Formula	Symmetry	System	Functional	Remark	Result	experiment
CoOF	Pnma	NM calculation	r2SCAN+U	-	shear modulus 85.4 GPa; Young's modulus (Y) 212 GPa	-
Sc2CuP2	P63/mmc	-	PBE	-	total magnetic moment per atom 0.00 μB/atom	-
Cs7Co2O6(O2)2	Fmmm	-	r2SCAN+U	-	highest magnetic moment on any atom 2.82 μB; saturation magnetisation μ_0M_s 0.29 T; magnetic energy difference ΔE = E_other − E_FM (lowest-energy other order) 12 meV per magnetic atom	-
Mn3Co3Al2	Pn-3m	-	r²SCAN	-	volumetric mass density 6.82 g cm⁻³; cohesive energy per atom 4.20 eV/atom; density of states at the Fermi level 0.21 per eV per atom	-
LiTcO4	P21/c	-	r²SCAN	-	total magnetic moment per atom 0.00 μB/atom	-
Y3Zn3N5	R3m	-	HSE06	-	calculated minimum direct energy gap 2.36 eV	-
SrGa2Ge2	P-3m1	-	r²SCAN	-	total magnetic moment per atom 0.00 μB/atom	-
zinc-blende HgSe	F-43m	-	r²SCAN	-	total magnetic moment per atom 0.00 μB/atom	-
LiPt2Cu	P63/mmc	-	r²SCAN	-	bulk modulus K 157 GPa	-
NaLu2TaO6	R3	-	r2SCAN+rVV10	-	average volume per atom 12.7 Å3/atom	-
Fe2BrF5	Amm2	-	r2SCAN+U	-	highest magnetic moment on any atom 4.01 μB; saturation magnetisation μ_0M_s 0.00 T; magnetic energy difference ΔE = E_other − E_FM (lowest-energy other order) -104 meV per magnetic atom	-
Zr3Pt3Sb4	I-43d	-	r2SCAN+rVV10	-	bulk modulus K 141 GPa	-
Na2PbI4	Cmmm	-	r2SCAN+rVV10	-	total magnetic moment per atom 0.00 μB/atom	-
MnPd3	P63/mmc	-	PBE	-	volumetric mass density 10.27 g cm⁻³; E_hull (compound itself excluded from the hull) 24 meV per atom; cohesive energy per atom 3.95 eV/atom; density of states at the Fermi level 1.08 per eV per atom	-
KNaPb2Se3	P-1	-	r2SCAN+rVV10	-	total magnetic moment per atom 0.00 μB/atom	-
MnFe(PO4)2	Pmc21	-	r2SCAN+U	-	volumetric mass density 3.65 g cm⁻³; E_hull (compound itself excluded from the hull) 11 meV per atom	-
FeNbO4	P21212	transition: Néel	r2SCAN+rVV10 fit to orders, mean field	-	Néel temperature in the mean-field approximation from a fit to the energies of magnetic configurations 775 K	-
Na4CuAuBi2	C2/m	-	r2SCAN+rVV10	-	total magnetic moment per atom 0.00 μB/atom	-
kieserite-type NiSeO4·H2O	-	-	r2SCAN+U	-	highest magnetic moment on any atom 1.72 μB; saturation magnetisation μ_0M_s 0.00 T; magnetic energy difference ΔE = E_other − E_FM (lowest-energy other order) -4 meV per magnetic atom	-
Mg2Ir2Si	C2/c	no spin	r²SCAN	-	volumetric mass density 8.92 g cm⁻³; cohesive energy per atom 5.10 eV/atom; density of states at the Fermi level 0.18 per eV per atom	-
CoO(OH)	P212121	-	HSE06	-	calculated minimum direct energy gap 3.39 eV	-
Mg2NbNiB4	R-3m	-	r²SCAN	-	volumetric mass density 4.63 g cm⁻³; cohesive energy per atom 5.23 eV/atom; density of states at the Fermi level 0.20 per eV per atom	-
KHf2S4	P2/m	NM calculation	PBE	-	E_form -1.59 eV/atom	-
Tl2AgTaS4	C2	-	HSE06	-	calculated minimum direct energy gap 3.04 eV	-
CsPbSb	Imm2	-	HSE06	-	calculated minimum direct energy gap 0.89 eV	-
Cs2TlGaCl6	Fm-3m	-	r2SCAN+rVV10	-	average volume per atom 30.6 Å3/atom	-
Ba2WO5	P4mm	-	r²SCAN	-	volumetric mass density 6.27 g cm⁻³; E_hull (compound itself excluded from the hull) 95 meV per atom; cohesive energy per atom 6.14 eV/atom	-
LiCaNiF6	C2/c	-	r2SCAN+U	the magnetic order is undecided	total magnetic moment per atom 0.11 μB/atom	-
Li2VF4	Cmmm	-	r2SCAN+U	-	average volume per atom 10.6 Å3/atom	-
LaMn7O12	Im-3	-	r²SCAN	-	highest magnetic moment on any atom 3.41 μB; saturation magnetisation μ_0M_s 1.57 T; spin polarization ratio at the Fermi energy (absolute value) 100 %; magnetic energy difference ΔE = E_other − E_FM (lowest-energy other order) 6 meV per magnetic atom	LaMn7O12 (C2/m): ordered moment 3.86 μB (for Mn, the largest, on the A-site manganese, at 1.5 K, by neutron diffraction, on a powder), net moment 0.2 μB/atom (a remanent moment, at a low temperature, by magnetisation measurements, on a polycrystal)
LiNi(SO4)F	P-1	-	r²SCAN	-	gravimetric energy density as a cathode for Li-ion batteries 753 Wh/kg	-
Rb4Au9	R-3m	-	r²SCAN	-	average volume per atom 26.2 Å3/atom	-